Calculated properties

[HSE06] high-temperature Ru2Ge3: lattice parameter c = 9.237 Å [measured: a = 5.67, c = 9.184 Å (diffraction)]
[PBE0] H-phase Ti2CS: isotropic shear modulus = 140 GPa, Young's modulus of a randomly oriented polycrystal = 341 GPa, orientation-averaged Poisson's ratio = 0.215, elastic stiffness constant C11 = 352 GPa, elastic stiffness constant C12 = 128 GPa, elastic stiffness constant C13 = 109 GPa [measured: shear modulus 125 GPa (hexagonal 211 MAX phase, ceramic, 300 K, ultrasonic echo-pulse), Young's modulus 316 GPa (polycrystal), Poisson's ratio 0.16 (211 MAX phase)]
[QSGW] paraelectric SbSI (space group Pnma), on the r2SCAN+rVV10 structure: calculated bandgap = 2.71 eV [measured: band gap 1.89 eV (paraelectric orthorhombic Pnma, single crystal, 300 K, optical absorption spectroscopy)]
[vdW-DF3-opt2] Cr3Si (space group Pm-3n): atomic volume = 11.3 Å³ per atom [measured: volume 11.81 Å³/atom (diffraction)]
[revPBE] BaTi5O11 (space group P21/c): lattice constant a = 7.677 Å, b-axis lattice constant = 14.344 Å, lattice parameter c = 10.109 Å, crystallographic angle β = 130.30 °
[optB86b-vdW] rock-salt CaTe: E_f = -1.72 eV atom⁻¹ [measured: formation enthalpy -263.6 kJ/mol (B1, 298.15 K)]
[HSE06, corrected for spin-orbit coupling] AgBiP2Se6 (space group R-3): calculated bandgap = 1.84 eV [measured: band gap 1.44 eV (single crystal, optical transmission)]
[PBE0] C14 ZrAl2: lattice constant a = 5.273 Å, lattice parameter c = 8.727 Å [measured: a = 5.282, c = 8.748 Å (Zn2Mg type)]
[revPBE+D3] ErPdBi (space group F-43m): E_f = -0.90 eV atom⁻¹
[BEEF-vdW] hcp Mg (space group P63/mmc): atomic volume = 23.0 Å³ per atom [measured: volume 23.24 Å³/atom (diffraction)]
[PBEsol] spinel CdCr2Se4 (space group Fd-3m), on the r2SCAN structure (remark: on the structure from r²SCAN, of the electrons alone, at long wavelengths): RI = 3.65, double refraction = 0.000 [measured: refractive index 3.02 (spinel, 298 K)]
[LDA] CuSiO3·H2O (space group R-3): atomic volume = 9.5 Å³ per atom [measured: volume 9.92 Å³/atom (diffraction)]
[rVV10] A15 V3Ge (space group Pm-3n): lattice constant a = 4.781 Å [measured: a = 4.769 Å (beta-W type (A15), X-ray diffraction)]
[DD-r²SCANH with spin-orbit coupling] Li2ZnGe (space group F-43m), structure relaxed at the r²SCAN level: calculated bandgap = 0.37 eV
[rVV10] pyrite-type RuO2: magnetic moment = 0.00 μB/atom
[G0W0@r²SCAN] zinc-blende GaSb (space group F-43m), after r2SCAN+rVV10 structural relaxation: calculated bandgap = 1.03 eV [measured: band gap 0.81 eV (zincblende, 4 K)]
[vdW-DF2] rock-salt CsH: lattice constant a = 6.453 Å [measured: a = 6.38 Å (NaCl type (B1))]
[LDA] B19 TiPd (space group Pmma): magnetic moment = 0.00 μB/atom
[LAK] Zn2P2S6 (space group C2/m), on the r2SCAN+rVV10 structure: calculated bandgap = 2.91 eV [measured: band gap 3.3 eV (optical absorption)]
[vdW-DF-cx] spinel CdCr2S4 (space group Fd-3m): magnetic moment = 0.86 μB/atom [measured: saturation moment per atom 0.843 μB (spinel)]
[rVV10] C15 ScCo2: lattice constant a = 6.909 Å [measured: a = 6.921 Å (C15 Cu2Mg type)]
[MS2] rhombohedral perovskite CsGeBr3: E_f = -1.15 eV atom⁻¹
[PBE+U] DyFeO3 (space group Pnma): lattice constant a = 5.648 Å, b-axis lattice constant = 7.704 Å, lattice parameter c = 5.318 Å [measured: a = 5.304, b = 5.598, c = 7.624 Å (orthorhombic perovskite, powder, 300 K, Pbnm setting, x-ray diffraction, on the paper's own axes)]
[PBE0] barite-type BaCrO4, structure relaxed at the r²SCAN level: calculated bandgap = 5.16 eV [measured: band gap 2.6 eV]
[r²SCAN+rVV10] KEuGeS4 (space group P21): Eu spin moment = 6.35 μB
[optB88-vdW] LiF (space group Fm-3m): lattice constant a = 4.025 Å [measured: a = 4.02 Å (X-ray diffraction)]
[r²SCAN+D3] dimorphite (As4S3) (space group Pnma): bulk modulus B = 11 GPa [measured: bulk modulus 17 GPa (β, 298 K, isothermal)]
[BEEF-vdW] Sm2Mn3Sb4S12 (space group C2/m): atomic volume = 22.9 Å³ per atom [measured: volume 22.05 Å³/atom (293 K, diffraction)]
[r²SCAN-L] defect chalcopyrite HgGa2Se4: atomic volume = 26.4 Å³ per atom
[r²SCAN0] Gd(NO3)(OH)2 (space group P21): calculated bandgap = 6.95 eV
[PET-MAD, Reuss's bound at 300 K, on a structure that the potential relaxed and DFT didn't] cubic perovskite SrGeO3: bulk modulus B = 176 GPa [measured: bulk modulus 203 GPa (powder, synchrotron X-ray diffraction at 22-55 GPa)]
[B3LYP] scheelite-type CaMoO4 (space group I41/a) (remark: the highest of several in any direction): Γ-point LO phonon wavenumber = 922 1/cm